Simulation summary

When NiAgIr3 (Cm) is calculated with DFT-PBEsol, the atomic volume is 13.9 Å^3/atom. Experiment gives TaGe2 (P6222) a volume of 15.79 Å³/atom (diffraction). When TaGe2 (P4/nmm) is calculated with DFT-r2SCAN, the atomic volume is 16.9 Å^3/atom. When C4N5Te3 (P-1) (at 4.5 GPa) is calculated with HSE06+D3(BJ), the atomic volume is 13.5 Å^3/atom. We ran DFT-PBEsol on ZnIrBr6 (R-3) and found that its atomic volume is 24.2 Å^3/atom. When SnPbGe4Si10 (Amm2) is calculated with GFN1-xTB (tight binding), the atomic volume is 24.1 Å^3/atom. As measured, unstrained Li2SrNb2O7 (I4/mmm) has a volume of 11.76 Å³/atom (diffraction). We ran DFT-HSE06 on Ruddlesden–Popper Li2SrNb2O7 (I4/mmm) (-1% biaxial strain parallel to (001)) and found that its atomic volume is 11.7 Å^3/atom. When Ti5Rh4Pt (P4/mmm) is calculated with r2SCAN+rVV10, the atomic volume is 14.7 Å^3/atom. We ran DFT-PBEsol on Ge4SSeTe2 (R3m) (R3m ordered phase, 30% dissimilar pairs) and found that its atomic volume is 23.3 Å^3/atom. We ran PET-OMAD-S (machine-learned potential) on Hg5Zn2Se3Te4 (R3m) and found that its atomic volume is 30.2 Å^3/atom. We ran DFT-HSE06 on CaCu (P63/mmc) and found that its atomic volume is 27.6 Å^3/atom. We ran DFT-r2SCAN on Fe8Al3 (R-3m) (nonmagnetic calculation) and found that its atomic volume is 10.9 Å^3/atom. When Ag2HgSnS2Se2 (P1) is calculated with DFT-PBEsol, the atomic volume is 25.6 Å^3/atom. In experiments on Mn (I-43m) at ambient pressure, the volume is 12.21 Å³/atom (298 K, diffraction). When Mn (Fm-3m) (at 10 GPa) is calculated with CHGNet 0.3.0 (machine-learned potential), the atomic volume is 10.3 Å^3/atom. We ran DFT-r2SCAN on MnCuS2 (R-3m) (remark: doubtful: it relaxed to a cell whose proportions differ from the given one's by over 8%) and found that its atomic volume is 19.2 Å^3/atom. When LuCuO3 (Pbcm) is calculated with DFT-r2SCAN, the atomic volume is 11.6 Å^3/atom. Experiment gives unstrained LaInO3 (Pnma) a volume of 13.97 Å³/atom (295 K, diffraction). When orthorhombic LaInO3 (+2.4% biaxial strain parallel to (001)) is calculated with PET-OMAD-S (machine-learned potential), the atomic volume is 14.5 Å^3/atom.